AM05 gives RbNaMgO₂ (space group C2/c, #15) an enthalpy of formation of -1.78 eV per atom.

optPBE-vdW gives MnIr (space group Pmma, #51) a DOS within ~0.4 eV of EF of 0.889 states/eV per atom and a largest single-site spin moment (m_max) of 2.037 μB.

MACE-MPA-0 (machine-learned potential) predicts that GeS2 (space group I-42d) (+2.4% biaxial strain in the (110) plane, other dimensions held) has an E_strain of 5.099 meV per atom and a mean in-plane stress σ∥ (positive = tensile) of 1.292 GPa.

r2SCAN50 predicts that LiScRhAs (space group F-43m) (on the lattice of LiScRhSb) has a theoretical Eg of 2.04 eV.

r2SCAN+D3(BJ) gives 3R-WS₂ (under uniaxial strain of +0.5% in the [112̄0] direction) a minimum optical phonon frequency ω_min at the Γ point (imaginary modes negative) of 298.7 cm^-1, a directionally averaged lattice thermal conductivity κL at 300 K of 128.1 W/mK, a κL (⊥ c, 300 K) of 190.4 W/mK, a lattice thermal conductivity parallel to c (300 K) of 3.490 W/mK and a directionally averaged lattice thermal conductivity at 300 K without isotope scattering of 174.9 W/mK. In the lab, unstrained WS2 (P63/mmc) shows a thermal conductivity of 53 W/(m K) (bilayer), a thermal conductivity of 124 W/(m K) (in the basal plane, 295 K) and a thermal conductivity of 2.9 W/(m K) (along c, 295 K, frequency-domain thermoreflectance).

LC-ωPBE predicts that B2NP (space group P3m1) (+1.5% biaxial strain in the (11-20) plane) has a theoretical lowest direct bandgap of 6.759 eV.

PBEsol gives Mg₂Cd₂Zn₂SO₅ (space group C2, #5) a theoretical lowest direct bandgap of 0.582 eV.

PBEsol gives KInCl₃ (space group R3, #146) a static dielectric constant ε0 of 10.0.

MACE-MPA-0 (machine-learned potential) gives Zr₂Si₂TeSe (space group P4mm, #99) (remark: doubtful: it relaxed to a cell whose proportions differ from the given one's by over 8%) an atomic volume of 20.0 Å³ per atom.

r2SCAN predicts that NiAs-type PdTe (remark: without LO-TO splitting) has a highest optical phonon frequency at Γ of 167 cm^-1.

r2SCAN gives SrZn₂GaSn (space group Imm2, #44) a minimum optical phonon frequency ω_min at the Γ point (imaginary modes negative) of 57.44 cm^-1.

r2SCAN gives ordered Sn₀.₀₆₂₅Ge₀.₇₅Si₀.₁₈₇₅ (space group P3m1, #156) a minimum optical phonon frequency ω_min at the Γ point (imaginary modes negative) of 33.81 cm^-1.

SCAN gives NiAl₃ (space group Pmmm, #47) a DOS within ~0.2 eV of EF of 0.366 states/eV per atom.

SevenNet-0 (machine-learned potential) predicts that ScHf3O2S2 (space group P3m1) (remark: doubtful: it relaxed to a cell whose proportions differ from the given one's by over 8%) has a C44 of 52.09 GPa, a ν_VRH of 0.361, a longitudinal sound velocity vl (polycrystalline) of 4.896 km/s, a shear sound speed (polycrystalline) of 2.284 km/s and a θD from elastic constants of 316.4 K.

HISS+SOC gives SrPbO₃ (space group R3̄, #148) an electron effective mass m* of 0.40 m0.

HSE12s+SOC predicts that NiPdIn₄ (space group P4/mmm, #123) has an atomic volume of 20.6 Å³ per atom.

r2SCAN gives CdZn₂S₂Te (space group P3m1, #156) a harmonic mean of the directional hole effective masses of 0.285 m0.

PBEsol gives Hf₂ZrRh (space group P4/mmm, #123) (under uniaxial strain of +0.8% in the [110] direction) a minimum optical phonon frequency ω_min at the Γ point (imaginary modes negative) of 81.80 cm^-1.

HSE06 predicts that Ca₃In₂Sn (space group Cmmm, #65) has an atomic volume of 28.8 Å³ per atom.

HSE06 gives Ba₂AlSbO₆ (space group Fm3̄m, #225) (remark: doubtful) a harmonic mean of the directional hole effective masses of 0.962 m0.

PBEsol gives Ti₃Ge (space group Pm3̄n, #223) a bulk elastic modulus of 135 GPa.

DD-RSH-CAM gives ZnPSe₃ (space group R3̄, #148) a theoretical Eg of 2.60 eV.

HISS gives Ir₅Pt₃ (space group P4/mmm, #123) (cell parameters taken from Ir₅Rh₃) a DOS within ~0.2 eV of EF of 0.809 states/eV per atom.

LMBJ gives MgCd₂WO₆ (space group R3, #146) a harmonic mean of the directional hole effective masses of 2.677 m0.

PBEsol predicts that Pb₃MgSeTe₃ (space group Amm2, #38) has an electron effective mass m* of 0.13 m0.

HSE06 predicts that SrSn₂Te₃ (space group P3̄m1, #164) has an electron effective mass m* of 0.18 m0.

N12 predicts that Sr2MnZnO2Se2 (space group Cm) has a largest single-site spin moment (m_max) of 3.865 μB.

HSE06 gives HfPdNi₂Ge₂ (space group P4mm, #99) (+3% biaxial strain in (001), no Poisson relaxation) a theoretical Eg of 0.00 eV.

HSE06 predicts that CoNi2CuAl4 (space group Pmmm) has a θD from elastic constants of 533.4 K.

r2SCAN+rVV10 gives Cs2Ge2BrCl5 (space group Cm) a harmonic mean of the directional hole effective masses of 0.813 m0.

v2-sregTM predicts that face-centered cubic Ag (under uniaxial strain of +1.6% in the [111] direction) has an in-plane ρλ product of 8.565 10⁻¹⁶ Ω m² and a product of resistivity and electron mean free path along the c direction of 8.703 10⁻¹⁶ Ω m².

WC predicts that BaMnGe (space group P4/nmm) has a net magnetization of 0.76 Bohr magnetons per atom.